Calculated properties

hexagonal ScY in #187 | DFT (PBEsol) | a-axis lattice constant: 3.447 angstrom | lattice parameter c: 5.316 angstrom | ρ_calc: 4.064 g/cm3 | mean nearest-neighbour distance: 3.321 angstrom | shortest interatomic distance d_min: 3.321 angstrom
LaSbTe in P4/nmm, neutral Te interstitial, 24-atom cell | DFT-LDA (remark: doubtful) | mean density of states in a window of roughly ±0.4 eV centred on EF: 0.360 states/eV per atom
tetragonal MoW7 in #115 | EAM (force field) | V/N: 17 Å³ per atom
rhombohedral TiNaAsCl in #160 | DFT-LDA (remark: without LO-TO splitting) | ω_max(Γ): 305 cm⁻¹
tetragonal InKTe2 in #140 | DFT (PBEsol) | a-axis lattice constant: 8.562 angstrom | lattice parameter c: 7.278 angstrom; vs expt.: a = 8.52, c = 7.39 Å (diffraction)
trigonal Mo2S2SeTe in #156, neutral V_Te, 24-atom cell, from the pure elements | DFT-LDA (remark: doubtful: it includes the strain energy of another functional's geometry) | formation energy: 2.1 eV
monoclinic lithium metathiogermanate in #9 | PET-MAD-S 1.6 (machine-learned potential) | V/N: 20 Å³ per atom
orthorhombic chromium sulfur bromide in #59, sheet, 2 layers | DFT-LDA | largest on-site spin moment: 2.713 μ_B
VC in P-6m2, (11-20) surface, 9.8 Å film | DFT (PBE) | mean density of states in a window of roughly ±0.2 eV centred on EF: 0.695 states/eV per atom | spin polarization P close to the Fermi level: -4.90 % | largest on-site spin moment: 0.327 μ_B
PbCsBrCl2 perovskite in #123 | r2SCAN meta-GGA | ρ_calc: 4.254 g/cm3 | mean nearest-neighbour distance: 3.099 angstrom | a-axis lattice constant: 5.672 angstrom | lattice parameter c: 5.957 angstrom | average distance between Cl and its 2 nearest neighbours: 2.836 angstrom | average distance between Br and its 2 nearest neighbours: 2.978 angstrom
rhombohedral indium monoselenide in #160 | TPSS | calculated minimum direct band gap: 0.438 eV; vs expt.: smallest direct gap 1.35 eV (rhombohedral)
tetragonal NiCo3 in #123, (110) slab, 6.9 Å film | DFT (PBEsol) | mean density of states in a window of roughly ±0.2 eV centred on EF: 1.222 states/eV per atom | spin polarization P close to the Fermi level: -74.99 % | largest on-site spin moment: 1.854 μ_B
Pb3CdTe4 in R-3m, Ag substituting for Cd, 1 in 4 | DFT (PBEsol) | a-axis lattice constant: 4.463 angstrom | lattice parameter c: 43.63 angstrom | average distance from the impurity site to the 6 nearest atoms: 2.983 angstrom | ΔV/V (per-atom volumes): -1.004 %
orthorhombic SnGeO4 in #65, (100) slab, 9.7 Å film | DFT (PBE) | ionization potential (IP): 8.0 eV
triclinic AlGaIn2Se3S3 in #1 | DFT (PBE) | ρ_calc: 4.919 g/cm3 | mean nearest-neighbour distance: 2.485 angstrom | a-axis lattice constant: 6.539 angstrom | lattice parameter b: 6.562 angstrom | lattice parameter c: 6.992 angstrom | average distance between Se and its 4 nearest neighbours: 2.682 angstrom
In2SeS in P-3m1, sheet, 3 layers | DFT-LDA | hole conductivity effective mass (directional harmonic mean): 1.874 mₑ
orthorhombic Ga6NbTa in #67, (110) slab, 4.6 Å film | DFT (PBE) | electron work function: 4.2 eV
rhombohedral PtCo3Si4 in #146, Zn_Co, 1 in 12 | DFT (PBE) (remark: doubtful: the average over energy may be far from the value at the Fermi level itself, and can even change the other way) | mean density of states in a window of roughly ±0.4 eV centred on EF: 0.386 states/eV per atom
tetragonal GaIn3N2As2 in #115 | r2SCAN meta-GGA | mean density of states in a window of roughly ±0.4 eV centred on EF: 0.122 states/eV per atom
Nb2AsP in Pmm2 | DFT (PBEsol) | V/N: 16 Å³ per atom
monoclinic Pb6S3SeTe2 in #12, (100) slab, 6.6 Å film | HSE06 hybrid DFT (remark: doubtful: the step to a band edge, which was taken from another method's bands, may not hold here) | EA: 4.2 eV
monoclinic Sb3GaSe4Te2 in #8, sheet, 1 layer | PBE+D3(BJ) | formation energy per atom: -0.2 eV per atom
tetragonal InScN2 in #141 | MACE-MPA-0 (machine-learned potential) | formation energy per atom: -0.8 eV per atom
MnFeNi2 in Pmmm, (110) surface, 8.1 Å film | DFT (PBEsol) (remark: not the ground state) | mean density of states in a window of roughly ±0.2 eV centred on EF: 1.186 states/eV per atom | spin polarization P close to the Fermi level: -17.78 % | largest on-site spin moment: 3.448 μ_B
nickel hydride, (001) film, about 7 Å thick, with Co for the outermost Ni | DFT (PBE) | magnetization M: 0.4 μB per atom
GaAlN2 in P3m1, (11-20) surface, 6.3 Å film | SevenNet-l3i5 (machine-learned potential) | surface energy: 1.9 J/m2
Li2AuCd in Fm-3m, In substituting for Cd, 1 in 8 | PET-MAD-S 1.6 (machine-learned potential) | ΔE_sub: -0.1 eV
2H-aluminum nitride, (11-20) slab, 7.8 Å film | AM05 | ionization potential (IP): 5.7 eV; vs expt.: AlN (P63mc): ionisation energy 9.5 eV (air-exposed epitaxial film, unchanged after sputter and anneal, synchrotron ARUPS)
trigonal lithium hexafluorozirconate, (10-10) slab, 4.3 Å film | DFT (PBEsol) | mean nearest-neighbour distance: 1.939 angstrom | slab thickness between the outermost nuclei: 2.828 angstrom | shortest interatomic distance d_min: 1.896 angstrom
monoclinic CaH4CdO4 in #10, sheet, 3 layers | revPBE+D3(BJ) | ionization potential (IP): 4.5 eV
WP, (100) film, about 11 Å thick | DFT (PBE) | electron work function: 4.9 eV
tetragonal Ba2SO in #123 | DFT-LDA (remark: doubtful: it includes the strain energy of another functional's geometry) | mixing energy relative to BaO and BaS in the Fm-3m structure: 230.0 meV per atom